Crystal, Symmetry, System, Theory, Remark, Calculated bandgap [eV], expt.
tetragonal Ba122, #139, "(101) facet, film 11.4 angstroms in thickness", PW91, doubtful, 0.0, "bulk BaFe2As2 (phase not stated): band gap 0 eV (a metal, no gap)"
YInSSe2, #160, "free-standing 2D crystal, 1L", HSE06@PBE, -, 2.3, -
rhombohedral bismuth triiodide, -, "free-standing 2D crystal, 1L", vdW-DF, -, 2.6, "BiI3 (6-layer polytype, R-3): band gap 2.8 eV (film, 1 layer, scanning tunnelling spectroscopy)"
B3Sb2As, #44, "(100) facet, film 7.2 angstroms in thickness", PBEsol, -, 0.3, -
Ca3NAs, #221, -, WC, -, 0.7, -
bismuth telluride, #166, "free-standing 2D crystal, thickness of 3 layers", PBE+rVV10L, -, 0.5, "Bi2Te3 (rhombohedral tetradymite, R-3m): band gap 0.14 eV (film, 10 layers, 300 K, ARPES)"
AuCuSn2, #164, "(10-10) facet, film 11.0 angstroms in thickness", r2SCAN+rVV10+SOC, -, 0.0, -
Al4Ga2Se5S, -, free-standing 2D crystal, PBE0@PBE, -, 3.6, -
Ti2SiTe6, #12, "(010) facet, film 7.3 angstroms in thickness", revPBE, -, 0.4, -
PtSn4, #68, "(001) facet, film 12.7 angstroms in thickness", WC, -, 0.0, "bulk PtSn4 (orthorhombic PtSn4 type, Ccce): band gap 0 eV (metallic, no gap)"
Fe2CoNi, Pmmm, "(110) surface, 8.2 Å film", RPBE, -, 0.0, -
tin disulfide, #227, -, PBE+D3, -, 1.2, "SnS2 (hexagonal, P-3m1): band gap 2.22 eV (300 K)"
AuNiPdSn, #156, "(11-20) facet, film 4.0 angstroms in thickness", PBE, -, 0.0, -
NiAs-type manganese antimonide, #194, "(10-10) facet, film 14.2 angstroms in thickness", PBEsol, -, 0.0, -
B20 RuGe, #198, "(001) facet, film 12.2 angstroms in thickness", PBE, -, 0.0, "bulk RuGe (B20 cubic, P213): band gap 0.15 eV (ceramic, electrical resistivity)"
LuSi2NbO8, #119, -, PBEsol, -, 2.8, -